HISS run on ordered Ta0.5Nb0.5AsO5 (Amm2, No. 38) finished: calculated smallest direct gap = 5.902 eV, hole effective mass mh* harmonically averaged over directions = 2.712 m₀, GH = 42.56 GPa, Young's modulus (Voigt–Reuss–Hill average) = 114.1 GPa, ν_VRH = 0.341, isotropic aggregate VP = 6.079 km s⁻¹
HSE06 run on Rb4PI (R-3m) finished: calculated smallest direct gap = 0.588 eV, GH = 4.57 GPa, Young's modulus (Voigt–Reuss–Hill average) = 11.63 GPa, C11 = 16.58 GPa, C12 = 7.21 GPa, C13 = 4.94 GPa
GLLB-SC run on GeBi4Te7 (P-3m1, No. 164), -1.6% uniaxial deformation along [11-20] finished: calculated smallest direct gap = 1.059 eV; vs experiment: unstrained GeBi4Te7 (P-3m1): band gap 0.21 eV (powder, temperature dependence of resistivity in the intrinsic region)
HSE06 run on wurtzite MgTe (P63mc), -0.75% biaxial strain in the (0001) plane finished: calculated smallest direct gap = 3.322 eV, strain energy Es = 0.793 meV/atom, ⟨σ∥⟩ (tension positive) = -0.494 GPa; vs experiment: unstrained MgTe (β, wurtzite, P63mc): band gap 3.49 eV (direct)
HISS+SOC run on chalcopyrite magnesium germanium phosphide, (100) biaxial strain, ε = +1% finished: calculated smallest direct gap = 2.419 eV, strain energy Es = 1.541 meV/atom, ⟨σ∥⟩ (tension positive) = 1.125 GPa; vs experiment: unstrained MgGeP2 (sphalerite, F-43m): band gap 2.0 eV
HSE06 run on WO3 (P-421m), -2.25% biaxial strain in the (100) plane, other dimensions held finished: calculated smallest direct gap = 2.976 eV, strain energy Es = 26.21 meV/atom, ⟨σ∥⟩ (tension positive) = 2.089 GPa; vs experiment: unstrained WO3 (P21/c): smallest direct gap 3.5 eV (direct optical gap, photoelectrochemical)
HSE12s run on Cu2CdGeSSe3 (Cm, No. 8) finished: calculated smallest direct gap = 1.244 eV
HSE06 run on SnCdTe2 (P3m1, No. 156), (0001) biaxial strain, ε = -1.5% finished: calculated smallest direct gap = 0.471 eV
DSH run on magnesium sesquicarbide (Pnnm, No. 58), (001) biaxial strain, ε = -3.6% finished: calculated smallest direct gap = 4.275 eV
HSE06 run on HgZnCdSe3 (Cc, No. 9), +1% uniaxial deformation along [010] finished: calculated smallest direct gap = 1.064 eV, strain energy Es = 0.469 meV/atom, stress along the uniaxial loading direction (positive for tension) = 0.559 GPa
DD-RSH-CAM run on Ga4Al3PAs6 (R3m, No. 160) finished: calculated smallest direct gap = 1.914 eV
GW (G0W0 from HSE06) run on PbZn3S4 (P-43m, No. 215) finished: calculated smallest direct gap = 2.931 eV
RS-DDH run on cadmium telluride, +3% uniaxial deformation along [110] finished: calculated smallest direct gap = 1.372 eV; vs experiment: unstrained CdTe (F-43m): band gap 1.44 eV (298 K)
HSE06 run on SnZrCl6 (R-3, No. 148), -0.8% uniaxial deformation along [0001] finished: calculated smallest direct gap = 3.353 eV, strain energy Es = 0.115 meV/atom, stress along the uniaxial loading direction (positive for tension) = -0.170 GPa
rMGGAC run on Na2LiSbSe4 (I-4, No. 82) finished: calculated smallest direct gap = 2.354 eV
HSE06 run on Pb4Cd2S3Se3 (C2/m), +2.25% uniaxial strain along [010], other dimensions held finished: calculated smallest direct gap = 1.117 eV, strain energy Es = 3.837 meV/atom, stress along the uniaxial loading direction (positive for tension) = 2.057 GPa
HSE06 run on CuInSnTe4 (I-4, No. 82) finished: calculated smallest direct gap = 1.266 eV
HSE06 run on BaAl2Te4 (Cccm, No. 66) finished: calculated smallest direct gap = 2.455 eV
r2SCANh run on β-magnesium silicide, +2.4% axial strain along [001] at fixed cross-section finished: calculated smallest direct gap = 2.728 eV, strain energy Es = 4.743 meV/atom, stress along the uniaxial loading direction (positive for tension) = 3.018 GPa; vs experiment: unstrained Mg2Si (Fm-3m): smallest direct gap 2.17 eV
SCAN run on LaTeO (I4/mmm) finished: calculated smallest direct gap = 0.654 eV
M05-2X run on AgRhO2 (P63/mmc) finished: calculated smallest direct gap = 6.059 eV
PBEsol run on ordered Sn0.5Si0.5O2 (I-4, No. 82), (001) biaxial strain, ε = +3% finished: calculated smallest direct gap = 3.463 eV
HSE06 run on ordered Sr0.5Ca0.5Cl2 (Cmmm, No. 65) finished: calculated smallest direct gap = 6.611 eV
DD-RSH-CAM run on ScAlN2 (P-4m2), +2% biaxial strain in the (110) plane finished: calculated smallest direct gap = 4.833 eV